Simulation summary

When CrB-type HfAl (Cmcm) (face: (0 1 0)) is calculated with r2SCAN meta-GGA, the minimum surface energy among terminations of the (010) plane is 1.89 J/m2.

When Cd₃BeTe₄ (cadmium beryllium telluride) (P4̄3m) is calculated with DD-RSH-CAM with spin-orbit coupling, the computed electronic band gap is 2.1 eV.

When TiNbAlC (titanium niobium aluminum carbide) (P3̄m1) is calculated with r2SCAN meta-GGA, the bulk modulus B_0 is 166 GPa. Experiment gives TiNbAlC (alloy, P63/mmc) a bulk modulus of 183 GPa (synchrotron XRD in diamond anvil cell).

When the (101) surface plane of intermetallic La₂IrCu₃ (Fmmm) is calculated with r2SCAN meta-GGA, the WF is 2.7 eV.